DFT results

With r2SCAN, we obtain for TaMoC2 [P-6m2] a N(E) within ~0.2 eV of E_F of 0.494 states/eV per atom, a mean carrier speed at the Fermi energy of 3.715 10⁵ m/s, a Hill shear modulus of 187.5 GPa, a VRH Young's modulus of 473.2 GPa, an elastic stiffness c11 of 562.6 GPa and an elastic stiffness c12 of 215.1 GPa.
With PET-MAD-S 1.6 (machine-learned potential), we obtain for NaSrRhF6 [No. 149] (+1.6% biaxial strain in the (0001) plane) an energy relative to the unstrained structure of 1.300 meV atom⁻¹ and an average in-plane stress (tensile positive) of 0.863 GPa.
Calculations on Sr2Ti3O8 [No. 12] with MACE-MPA-0 (machine-learned potential) (remark: without LO-TO splitting) yield a highest-frequency Γ mode without LO–TO splitting of 633 cm^-1.
With r2SCAN, we obtain for Ta4IrCu3 [Pmmm] (+0.75% uniaxial strain along [010]) a longest Ir–neighbour distance in the first coordination sphere of 2.799 angstrom and an average Poisson strain of -0.318 %.
With HSE06, we obtain for NiAlCl6 [No. 12] (+4.5% biaxial strain in the (100) plane) a net spin moment of 0.12 Bohr magnetons per atom.
Calculations on ReMn2Ga [No. 225] with PBEsol yield a ν (Hill average) of 0.317, a speed of sound (longitudinal, polycrystalline) of 5.921 km s⁻¹, a speed of sound (shear waves, polycrystal) of 3.064 km s⁻¹ and a Θ_D (elastic) of 444.8 K.
Calculations on B2 TiCo with r2SCAN yield an atomic volume of 13.3 Å3/atom.
Calculations on KSc2I6 [P-31m] with PBEsol yield a formation energy of -1.47 eV/atom.
With PET-OMat-S (machine-learned potential), we obtain for Al4B3As7 [No. 44] (remark: without LO-TO splitting) a highest-frequency Γ mode without LO–TO splitting of 592 cm^-1.
Calculations on Cs2Te3 [No. 36] with r2SCAN yield a CBM effective mass of 0.43 m_e.
Calculations on rock salt TaC [No. 225] (-1.6% biaxial strain in the (001) plane) with rVV10 yield a N(E) within ~0.2 eV of E_F of 0.310 states/eV per atom, a mean carrier speed at the Fermi energy of 9.700 10⁵ m/s, an energy relative to the unstrained structure of 16.51 meV atom⁻¹ and an average in-plane stress (tensile positive) of -14.37 GPa.
Calculations on MoNi2Cu [I4/mmm] with MACE-MPA-0 (machine-learned potential) yield a compression modulus of 227 GPa.
Calculations on Mo3InO9 [No. 183] (+1.2% uniaxial strain along [0001]) with PBEsol yield a computed bandgap of 0.00 eV.
With HSE06, we obtain for Au2AgSn [No. 123] a formation energy of -0.06 eV/atom.
With PBEsol, we obtain for Pd2Au5AgHg [P-1] (P-1 order with 0% unlike pairs) a N(E) within ~0.4 eV of E_F of 0.338 states/eV per atom and an E − E(Cm ordering) of 0.905 meV atom⁻¹.
Calculations on LiLa2NbO6 [No. 14] (+1% uniaxial strain along [001]) with PET-MAD-S 1.6+D3(BJ) (machine-learned potential) yield an atomic volume of 12.6 Å3/atom.
With PBEsol, we obtain for BaPdSe3 [No. 194] (remark: without LO-TO splitting) a highest-frequency Γ mode without LO–TO splitting of 238 cm^-1.
With PET-OMAD-S (machine-learned potential), we obtain for In3Ga4P6As [No. 160] a formation energy of -0.28 eV/atom.
Calculations on wolframite-type ScTaO4 [No. 13] (+1.2% uniaxial strain along [010]) with GW (G0W0@HSE06) yield a computed bandgap of 6.47 eV.
With mBEEF, we obtain for Lu5CSe4 [No. 87] a computed bandgap of 0.00 eV.
With r2SCAN+D3(BJ), we obtain for CH7N7O4 [Pc] (-3% biaxial strain in the (001) plane) a lattice parameter along the a axis of 3.285 angstrom, a lattice constant b of 7.062 angstrom, a lattice parameter c of 14.31 angstrom, a mass density of 1.818 g cm⁻³, a mean NN distance of 1.116 angstrom and a minimum first-shell distance around O of 1.223 angstrom. Experiment gives CH7N7O4 (Pc) a = 3.599 Å (single crystal, 293 K, single-crystal X-ray diffraction, on the paper's own axes).
With PET-OMAD-S (machine-learned potential), we obtain for SrAuAs [No. 187] a Hill shear modulus of 32.52 GPa, a VRH Young's modulus of 82.85 GPa, an elastic stiffness c11 of 140.8 GPa, an elastic stiffness c12 of 60.95 GPa, an elastic stiffness c13 of 26.58 GPa and an elastic stiffness c33 of 77.50 GPa.
Calculations on BaCrV2O8 [No. 164] (on the lattice of BaMoV2O8) with MS2 yield a net spin moment of 0.17 Bohr magnetons per atom.
Calculations on ZrCoSi [No. 62] (+2.4% biaxial strain in the (010) plane, other dimensions held) with HSE06 yield a N(E) within ~0.4 eV of E_F of 0.471 states/eV per atom, an energy relative to the unstrained structure of 20.76 meV atom⁻¹ and an average in-plane stress (tensile positive) of 9.003 GPa.
Calculations on Sc2Al2GaN5 [R-3m] with PBEsol yield a formation energy of -1.33 eV/atom.
With SevenNet-l3i5 (machine-learned potential), we obtain for Ca2FeO3Cl [No. 129] (+2% biaxial strain in the (001) plane) an energy relative to the unstrained structure of 6.726 meV atom⁻¹ and an average in-plane stress (tensile positive) of 3.565 GPa.
With PBEsol+U, we obtain for ZnInGaSe3Te [No. 1] (P1 order with 67% unlike pairs) (remark: doubtful: it includes the strain energy of another functional's geometry) an E − E(P1 order, 100% unlike pairs) of 5.870 meV atom⁻¹.
With HSE06, we obtain for Zr2Ir2GaAl [P-6m2] (remark: doubtful: it includes the strain energy of another functional's geometry) a formation energy of -0.92 eV/atom.
With EAM (force field), we obtain for TiAu4 [No. 62] an atomic volume of 17.5 Å3/atom.
With SCAN, we obtain for PdNi3Ge2 [P4mm] a computed bandgap of 0.00 eV.
With AM05, we obtain for HfPdBi [P-62m] a N(E) within ~0.2 eV of E_F of 0.760 states/eV per atom.
Calculations on La2Mn2CSi2 [No. 12] with PBEsol yield a mean bond length between the Si site and its 3 nearest neighbours of 2.306 angstrom.